Simulation summary

1. cubic IrScYLi in F$\bar{4}$3m, cubic: r2SCAN formation energy from the elements -0.6 eV atom⁻¹
2. rhombohedral Na$_{6}$O$_{8}$S$_{2}$ in R3m, rhombohedral: r2SCAN density 2.48 g/cm3, energy above the convex hull of competing phases 51 meV atom⁻¹, cohesive energy E$_{c}$ 3.98 eV atom⁻¹
3. Ba2La2Th2O9 in C2/m: HSE06 theoretical E$_{g}$ 5.1 eV
4. KCN in Pmmn: PBE density 1.53 g/cm3, cohesive energy E$_{c}$ 4.95 eV atom⁻¹; vs observed: KCN (cubic, Fm-3m): density = 1.553 g/cm³ (single crystal, 298 K)
5. monoclinic C$_{2}$H$_{6}$O$_{2}$Se in C2/c, monoclinic: r²SCAN+D4 magnetic moment per atom 0.0 μ_B/atom
6. tetragonal B$_{2}$CSe in I$\bar{4}$2d, tetragonal: r2SCAN cell volume per atom 10 Å³ per atom
7. tetragonal CaSr$_{2}$I$_{6}$ in P4$_{2}$/mnm, tetragonal: HSE06 theoretical direct gap E$_{g}$^dir 4.67 eV
8. tetragonal germanium disulfide in I$\bar{4}$2d, tetragonal: r2SCAN cell volume per atom 24 Å³ per atom; vs observed: volume = 22.88 Å³/atom (diffraction)
9. tetragonal TlCl$_{2}$ in I4/mcm, tetragonal: r²SCAN+rVV10 density 5.00 g/cm3, energy above the convex hull of competing phases 23 meV atom⁻¹, cohesive energy E$_{c}$ 2.69 eV atom⁻¹; vs observed: TlCl2 (scheelite type, I41/a): density = 4.64 g/cm³
10. monoclinic CoMgTb$_{2}$O$_{6}$ in P2$_{1}$/c, monoclinic: r²SCAN+U density 7.68 g/cm3, energy above the convex hull of competing phases 3 meV atom⁻¹
11. Li3Ca4Zn5 in P-6m2: PBE magnetic moment per atom 0.0 μ_B/atom
12. orthorhombic germanium difluoride in Pbcn, orthorhombic: HSE06 theoretical direct gap E$_{g}$^dir 4.89 eV
13. PbSiO3 in Pna21: r2SCAN density 5.86 g/cm3, cohesive energy E$_{c}$ 5.55 eV atom⁻¹; vs observed: PbSiO3 (phase not stated): density = 6.49 g/cm³ (298 K)
14. rhombohedral VFe$_{3}$O$_{6}$ in R32, rhombohedral: r²SCAN+U cell volume per atom 10 Å³ per atom
15. hexagonal HfLaSbO$_{6}$ in P6$_{3}$22, hexagonal: HSE06 theoretical direct gap E$_{g}$^dir 5.55 eV
16. tetragonal Ag$_{2}$SrO$_{4}$ in I4$_{1}$/a, tetragonal: r2SCAN density 6.34 g/cm3, energy above the convex hull of competing phases -64 meV atom⁻¹, cohesive energy E$_{c}$ 3.81 eV atom⁻¹
17. orthorhombic NaKP$_{3}$ in Fmmm, orthorhombic: r²SCAN+rVV10 incompressibility 25 GPa
18. Hf2MnFe4Pt in Fd-3m: r2SCAN formation energy from the elements -0.2 eV atom⁻¹
19. tetragonal BiSc$_{2}$ in I4/mmm, tetragonal: r2SCAN magnetic moment per atom 0.6 μ_B/atom
20. Cs2MgHg2Te4 in I-42d: PBE magnetic moment per atom 0.0 μ_B/atom
21. cubic AgS$_{2}$ in Pa$\bar{3}$, cubic: PBE formation energy from the elements 0.0 eV atom⁻¹
22. orthorhombic Cs$_{3}$FeO$_{5}$As in Ima2, orthorhombic: r²SCAN+U maximum atomic magnetic moment μ$_{max}$ 3.20 Bohr magnetons, magnetization 0.00 T, ferromagnetic stabilization energy relative to the lowest competing magnetic order -75 meV per magnetic atom
23. hexagonal Cu$_{3}$Ba$_{2}$KAs$_{3}$ in P$\bar{6}$2m, hexagonal: PBE formation energy from the elements -0.6 eV atom⁻¹
24. rhombohedral BaZnC$_{2}$O$_{6}$ in R$\bar{3}$c, rhombohedral: r²SCANh cell volume per atom 12 Å³ per atom
25. tetragonal rubidium hexaiodotellurate in I4/m, tetragonal: r²SCAN+rVV10 magnetic moment per atom 0.0 μ_B/atom
26. tetragonal GaCuCl$_{4}$ in P$\bar{4}$2c, tetragonal: r2SCAN magnetic moment per atom 0.0 μ_B/atom
27. tetragonal Al$_{4}$PtCeSi$_{2}$ in P4/mmm, tetragonal: r2SCAN density 5.72 g/cm3, energy above the convex hull of competing phases -34 meV atom⁻¹, cohesive energy E$_{c}$ 4.86 eV atom⁻¹, density of states at the Fermi level 0.37 per eV per atom
28. triclinic W$_{3}$Te$_{2}$Br$_{2}$ in P$\bar{1}$, triclinic: HSE06 theoretical direct gap E$_{g}$^dir 2.08 eV
29. tetragonal TaLi$_{2}$NaTe$_{4}$ in P$\bar{4}$2m, tetragonal: G0W0 with the Bethe-Salpeter equation (from r²SCAN) (remark: estimated for the indirect exciton, with the direct one at 2.46 eV) theoretical G0W0+BSE optical gap 2.20 eV
30. hollandite Ir$_{4}$KO$_{8}$ in I4/m, tetragonal: PBEsol theoretical E$_{g}$ 0.0 eV
31. triclinic Mn$_{2}$MgNaO$_{4}$ in P$\bar{1}$, triclinic: r²SCAN+U maximum atomic magnetic moment μ$_{max}$ 4.23 Bohr magnetons, magnetization 0.00 T, ferromagnetic stabilization energy relative to the lowest competing magnetic order -27 meV per magnetic atom
32. rhombohedral ordered In$_{0.5}$Ga$_{0.5}$S in R3m, rhombohedral: r²SCAN+rVV10 formation energy from the elements -0.7 eV atom⁻¹